1T-zirconium(IV) sulfide by optB86b-vdW → cell volume per atom 22 Å³/atom
monoclinic V2NiSe4 (C2/m, no. 12) by DFT (r2SCAN) → cell volume per atom 19 Å³/atom [experiment: volume = 17.41 Å³/atom (diffraction)]